Crystal, Space group, Case, Method, Remark, Result, expt.
monoclinic LiCuAg6O4, "C2, no. 5", (010) plane strained biaxially by +2%, MACE-MPA-0+D3(BJ) (machine-learned potential), -, strain-induced change in total energy 3.180 meV atom⁻¹; avg. in-plane stress (+ = tension) 1.796 GPa, -
VMoC2, P4/mmm, -, DFT-PBEsol, -, elastic stiffness coefficient c13 153.3 GPa; elastic stiffness coefficient c33 738.7 GPa; elastic stiffness coefficient c44 164.3 GPa; Poisson's ratio (Hill) 0.248; polycrystalline longitudinal sound velocity 9.185 km s⁻¹; S-wave velocity of the polycrystalline material 5.315 km s⁻¹, -
trigonal Cs2TiWCl6, "P-3m1, no. 164", -, DFT-PBE, -, formation energy per atom -1.3 eV/atom, -
trigonal MgCd5Se3Te3, "P3m1, no. 156", -, DFT-PBEsol, -, unit cell dimension a 4.434 Å; lattice parameter c 21.71 Å; crystallographic density D_x 5.418 g/cm^3; average nearest-neighbour interatomic distance 2.676 Å, -
tetragonal YTaO4, "P-4m2, no. 115", -, DFT-r2SCAN, -, unit cell dimension a 3.568 Å; lattice parameter c 5.385 Å; crystallographic density D_x 8.085 g/cm^3; average nearest-neighbour interatomic distance 2.099 Å; minimum distance from Ta to any other atom 2.022 Å, YTaO4 (phase not stated): density 7.5 g/cm³ (Nb-activated phosphor)
RuAl, P4/mmm, on the lattice of RuNi, DFT-PBEsol, -, DOS near E_F (about ±0.2 eV) 0.933 states/eV per atom; average v_F 5.365 10⁵ m/s, -
hexagonal V10Pb3Si3, "P-62m, no. 189", -, DFT-PBE, doubtful: it includes the strain energy of another functional's geometry, formation energy per atom 0.1 eV/atom, -
cubic CsSnBr3, Pm-3m, +1% uniaxial strain along [110], WC, -, electron band mass 0.13 m_0, -
rhombohedral Si4GeSn3, "R3m, no. 160", +1.6% biaxial (0001) strain at constant perpendicular cell length, DFT-PBE, -, DOS near E_F (about ±0.2 eV) 0.158 states/eV per atom; strain-induced change in total energy 4.984 meV atom⁻¹; avg. in-plane stress (+ = tension) 1.844 GPa, -
wurtzite GaN, -, -, GW (G0W0@LDA), -, calculated energy gap 2.9 eV, band gap 3.34 eV
tetragonal LaBiTi2O6, "P4/mmm, no. 123", -, SevenNet-l3i5 (machine-learned potential), -, compression modulus 158 GPa, -
monoclinic MnBiTe3, "C2/m, no. 12", under +4.5% shear between [001] and [010], DFT (LDA), doubtful, DOS near E_F (about ±0.2 eV) 0.251 states/eV per atom, -
NiAs-type BaO, "P6_3/mmc, no. 194", (0001) plane strained biaxially by -0.5%, MACE-MPA-0 (machine-learned potential), -, volume 21 A^3/atom, -
monoclinic In4GaAlN6, "Cm, no. 8", -3.6% uniaxial deformation along [100], HSE06@PBE, -, calculated energy gap 1.5 eV, -
Ge2GaSbTe5, R3m, -, rev-vdW-DF2, -, crystallographic density D_x 6.202 g/cm^3; average nearest-neighbour interatomic distance 2.892 Å; unit cell dimension a 4.164 Å; lattice parameter c 52.15 Å; average distance from the Ga site to its 6 nearest neighbors 2.934 Å, -
tetragonal InSc2AlN4, "P-4m2, no. 115", +1.5% biaxial (001) strain at constant perpendicular cell length, r²SCAN0, -, calculated direct band gap 3.834 eV, -
hexagonal TiMoSe4, "P-6m2, no. 187", under +2.25% shear between [0001] and [11-20], PBE+D3(BJ), doubtful, DOS near E_F (about ±0.2 eV) 0.230 states/eV per atom, -
α-cristobalite SiO2, "P4_12_12, no. 92", under +1.5% shear between [110] and [001], BKS (force field), -, strain-induced change in total energy 0.670 meV atom⁻¹; shear stress 1.086 GPa, -
tetragonal K2SnCl6, P4/mnc, -, DFT-r2SCAN, -, formation energy per atom -1.7 eV/atom, K2SnCl6 (Fm-3m): formation enthalpy -1477 kJ/mol (298 K)
orthorhombic NbMo, "Cmmm, no. 65", -, MACE-MPA-0 (machine-learned potential), -, volume 17 A^3/atom, -
rhombohedral NaBiS2, "R-3m, no. 166", (0001) plane strained biaxially by -0.8%, DFT-PBE, doubtful, harmonic mean of the directional hole effective masses 0.897 m_0, -
Mn2Sb, P4/nmm, +4.5% shear strain between [001] and [110], DFT-PBEsol, not the ground state; doubtful, average nearest-neighbour interatomic distance 2.624 Å, -
wurtzite InAs, P63mc, -, GFN1-xTB (tight binding), -, polycrystalline shear modulus in the Voigt-Reuss-Hill approximation 14.48 GPa; Young's modulus (Voigt–Reuss–Hill average) 39.83 GPa; elastic stiffness coefficient c11 73.48 GPa; elastic stiffness coefficient c12 44.74 GPa; elastic stiffness coefficient c13 38.18 GPa; elastic stiffness coefficient c33 90.98 GPa, "InAs (F-43m): Young's modulus 76 GPa (polycrystal); InAs (zincblende, F-43m): shear modulus 31.4 GPa (isotropic polycrystal average)"
SnO, -, "sheet, +4% uniaxial strain along a shortest lattice vector, other dimensions held", DFT (LDA), -, calculated direct band gap 2.764 eV, -